Q: What does r2SCAN meta-GGA give for Co3Ni [Pm-3m]?
A: The shear modulus is 87 GPa and the Young's modulus is 230 GPa.

Task: estimate the r2SCAN meta-GGA result for Sn4B2O11 [P2/c].
Answer: shear modulus 74 GPa and Young's modulus 194 GPa

Q: What does r2SCAN meta-GGA give for Ir₃Be₂Si [P3̄m1]?
A: The shear modulus is 150 GPa and the Young's modulus is 383 GPa.

Task: estimate the r2SCAN meta-GGA result for ScPtAl [Pnma].
Answer: shear modulus 36 GPa and Young's modulus 100 GPa

Q: What does r2SCAN+rVV10 give for BiW₂O₇ [I4/mmm]?
A: The shear modulus is 69 GPa and the Young's modulus is 164 GPa.

Q: What does DFT (PBEsol) give for Re₃B₄ [P6₃/mmc]?
A: The shear modulus is 264 GPa and the Young's modulus is 637 GPa.

Q: What does r2SCAN meta-GGA give for Sr₂Th₂FeIr₅ [C2/m]?
A: The shear modulus is 29 GPa and the Young's modulus is 81 GPa.

Q: What does r2SCAN meta-GGA give for Sr₂CuScO₃Se [P4/nmm]?
A: The shear modulus is 46 GPa and the Young's modulus is 117 GPa.

Task: estimate the r2SCAN meta-GGA result for K₃GaCrN₄ [Pnna].
Answer: shear modulus 23 GPa and Young's modulus 59 GPa

Q: What does r2SCAN+rVV10 give for tsumoite (BiTe)?
A: The shear modulus is 19 GPa and the Young's modulus is 48 GPa.

Q: What does r2SCAN meta-GGA give for Li₂Sr₃GeSe₂ [P3̄m1]?
A: The shear modulus is 24 GPa and the Young's modulus is 60 GPa.

Task: estimate the r2SCAN meta-GGA result for CaCu5-type ThNi₅.
Answer: shear modulus 71 GPa and Young's modulus 187 GPa

Q: What does r2SCAN+rVV10 give for AgIn₂AsSe₂ [I4̄m2]?
A: The shear modulus is 16 GPa and the Young's modulus is 44 GPa.

Q: What does r2SCAN+rVV10 give for Tl₄TiO₄ [I4̄]?
A: The shear modulus is 11 GPa and the Young's modulus is 30 GPa.

Q: What does r2SCAN meta-GGA give for Sb2SiO5 [C2/c]?
A: The shear modulus is 39 GPa and the Young's modulus is 98 GPa.

Q: What does DFT (PBEsol) give for CrSn6Ge6Te13 [P1]?
A: The shear modulus is 26 GPa and the Young's modulus is 65 GPa.

Task: estimate the r2SCAN+U result for Tl₄Ca₈MnTa₁₀NbO₃₉ [P1].
Answer: shear modulus 38 GPa and Young's modulus 99 GPa

Task: estimate the r2SCAN meta-GGA result for LuBiO₂ [R3̄m].
Answer: shear modulus 45 GPa and Young's modulus 120 GPa

Task: estimate the r2SCAN meta-GGA result for NbSiP [P4/nmm].
Answer: shear modulus 95 GPa and Young's modulus 241 GPa

Q: What does r2SCAN meta-GGA give for TiW₂Co₉ [R3̄m]?
A: The shear modulus is 128 GPa and the Young's modulus is 330 GPa.

Task: estimate the r2SCAN meta-GGA result for cubic perovskite SrCoO₃ [Pm3̄m].
Answer: shear modulus 78 GPa and Young's modulus 201 GPa

Task: estimate the r2SCAN+rVV10 result for Rb2SnTe5 [I4/mcm].
Answer: shear modulus 12 GPa and Young's modulus 30 GPa

Task: estimate the r2SCAN meta-GGA result for PbTa₂O₆ [P3̄1m].
Answer: shear modulus 46 GPa and Young's modulus 120 GPa

Task: estimate the r2SCAN meta-GGA result for Ni₃S₈ [R3̄].
Answer: shear modulus 54 GPa and Young's modulus 130 GPa

Q: What does r2SCAN meta-GGA give for PdBi₃ [Im3̄]?
A: The shear modulus is 21 GPa and the Young's modulus is 58 GPa.

Q: What does r2SCAN+U give for Bi₂Mg₇NiO₁₁ [Aem2]?
A: The shear modulus is 71 GPa and the Young's modulus is 176 GPa.

Task: estimate the r2SCAN meta-GGA result for KMg₆AlGe₃O₁₃(OH)F [P1].
Answer: shear modulus 33 GPa and Young's modulus 83 GPa

Task: estimate the r2SCAN meta-GGA result for HfV₂₆C₂₇ [Fm3̄m].
Answer: shear modulus 220 GPa and Young's modulus 536 GPa

Task: estimate the r2SCAN+U result for CrNbO₄ [I4₁md].
Answer: shear modulus 107 GPa and Young's modulus 277 GPa
When CrNbO4 (alloy, P42/mnm) is measured, the shear modulus is 100 GPa and the Young's modulus is 253 GPa.

Q: What does r2SCAN+rVV10 give for Rh₅Bi₈ [C2/m]?
A: The shear modulus is 32 GPa and the Young's modulus is 86 GPa.

Q: What does r2SCAN meta-GGA give for KNa₃GeNb₂TeO₁₂ [R3]?
A: The shear modulus is 42 GPa and the Young's modulus is 108 GPa.

Q: What does r2SCAN meta-GGA give for ScGeS [P4/nmm]?
A: The shear modulus is 56 GPa and the Young's modulus is 140 GPa.